Calculated properties

| Compound | Space group | System | Method | Remark | Result | experiment |
|---|---|---|---|---|---|---|
| tetradymite-type Sb2SeTe2 | No. 166 | ultrathin sheet, thickness of 3 layers | HSE06 | - | calculated Eg 0.43 eV | bulk Sb2SeTe2 (R-3m): band gap = 0.34 eV (296 K, optical transmission) |
| (11-20) Al2NP surface | No. 156 | slab thickness = 3.5 Å | LDA | - | VBM depth below vacuum 5.88 eV | - |
| Ba5Ta2Nb2O15 | No. 164 | - | SevenNet-l3i5+D3(BJ) (machine-learned potential) | - | compression modulus 118 GPa | - |
| (11-20) O3-type sodium thiochromite surface | No. 166 | slab thickness = 8.8 Å | r2SCAN+rVV10 | - | electron affinity 4.08 eV | - |
| germanium | No. 164 | point defect H_{i}^×, 36 atoms per supercell | PBEsol | - | maximum atomic displacement in the host lattice 0.453 angstrom | - |
| Ga2SeS | P-3m1 | sheet, 1 layer | MACE-MPA-0+D3(BJ) (machine-learned potential) | - | energy of cleavage 0.33 J/m^2 | - |
| CsRbIn2Te4 | No. 5 | point defect As_{Te} (site 2 of 2), 1 out of 16 | r2SCAN+D3(BJ)-ATM | doubtful: it includes the strain energy of another functional's geometry | ΔE_sub 1.70 eV | - |
| Zr3CN2 | P-1 | - | r2SCAN | - | density of states N(E) averaged over approximately EF ± 0.4 eV 0.273 states/eV per atom | - |
| HfZrTi2Si8 | Cm | neutral Ti-on-Si antisite (site 2 of 6), 24-atom cell | r2SCAN+SOC | - | density of states N(E) averaged over approximately EF ± 0.4 eV 0.282 states/eV per atom | - |
| ReWS4 | - | ultrathin sheet | PBEsol | - | WF 4.39 eV | - |
| BiSbSeTe2 | No. 160 | point defect Ge_{Sb}, 1 out of 7 | PBE+D3 | doubtful: it includes the strain energy of another functional's geometry | ΔE_sub 0.36 eV | - |
| PbFCl-type BaFBr | - | point defect Br_{i}^×, supercell size: 24 atoms, reference: pure elements | r2SCAN+rVV10 | doubtful: it includes the strain energy of another functional's geometry | energy of formation 2.71 eV | - |
| orthorhombic tridymite (silicon(IV) oxide) | No. 20 | (110) surface plane, slab thickness = 8.7 Å | LDA | - | electron affinity 2.74 eV | SiO2 (amorphous): electron affinity = 0.9 eV (298 K) |
| HgZnSTe | No. 25 | point defect Al_{Zn}, 1 out of 8 | PBE | - | ΔE_sub 0.06 eV | - |
| (010) dicadmium stannate surface | No. 55 | slab thickness = 10.1 Å | optB88-vdW | - | surface formation energy 1.17 J/m^2 | - |
| GeSiO4 | P21 | (001) surface, 7.0 Å film | PBE0@PBE | - | calculated lowest direct band-gap energy E_dir 5.679 eV | - |
| LiCuBr2 | P-4m2 | sheet, 2 layers | PBE+D3(BJ) | - | VBM depth below vacuum 5.46 eV | - |
| AlIn3N4 | No. 215 | - | PBE | - | longitudinal wave speed cL in a polycrystal 6.056 km/s; aggregate shear-wave velocity VS 3.252 km/s; Debye temperature (elastic) 443.0 K | - |
| beta-GaS | P63/mmc | sheet, 2 layers | r2SCAN+D4 | - | electron affinity 3.84 eV | - |
| AgCu2Al3 | C2 | (100) surface, 4.5 Å film | optB88-vdW | doubtful: it includes the strain energy of another functional's geometry | surface formation energy 0.78 J/m^2 | - |
| (010) Cd3SeTe2 surface | No. 44 | slab thickness = 13.5 Å | bond-order (force field) | - | surface formation energy 0.59 J/m^2 | - |
| CdCl2 | Pnnm | - | rSCAN | - | calculated Eg 3.28 eV | CdCl2 (R-3m): band gap = 6.4 eV (single crystal, near-normal-incidence reflectance) |
| HfSSe | No. 156 | ultrathin sheet, layer count 1 | r2SCAN+rVV10 | - | energy of cleavage 0.29 J/m^2 | - |
| elemental tin | No. 206 | - | PBEsol | - | lattice parameter a 7.947 angstrom; ρ_calc 6.285 g/cm3; mean NN distance 2.849 angstrom; smallest separation between two non-hydrogen atoms 2.849 angstrom | Sn (I41/amd): density = 7.287 g/cm³ (298 K) |
| rutile vanadium(IV) oxide | No. 136 | - | r2SCAN | - | density of states N(E) averaged over approximately EF ± 0.2 eV 0.436 states/eV per atom; spin polarisation in the vicinity of the Fermi level 100 %; largest single-site spin moment (m_max) 1.107 μ_B | - |
| CoNiAl2 | P4/mmm | (110) surface, 7.9 Å film | LDA | - | WF 5.03 eV | - |
| Ca3AsBr3 | Pm-3m | - | GW (G0W0@PBE) | - | calculated Eg 3.17 eV | - |
| Mg4I3Br5 | - | ultrathin sheet | PBEsol | - | calculated Eg 4.01 eV | - |
| Rh2Co7Ag3 | No. 156 | - | MACE-MPA-0 (machine-learned potential) | - | compression modulus 159 GPa | - |
| BaPbSSe | No. 160 | point defect Vac_{Pb}^×, supercell size: 28 atoms, reference: pure elements | LAK | doubtful: it includes the strain energy of another functional's geometry | energy of formation 3.98 eV | - |
| NdAu2Si2 | No. 139 | - | PBEsol | not the ground state | calculated Eg 0.00 eV | - |
| Mo4S6TeSe | No. 8 | point defect Vac_{Mo}^× (site 4 of 4), 24 atoms per supercell | r2SCAN+D3(BJ) | - | average outward relaxation of the first-neighbor shell around the defect -0.023 angstrom; maximum atomic displacement in the host lattice 0.479 angstrom | - |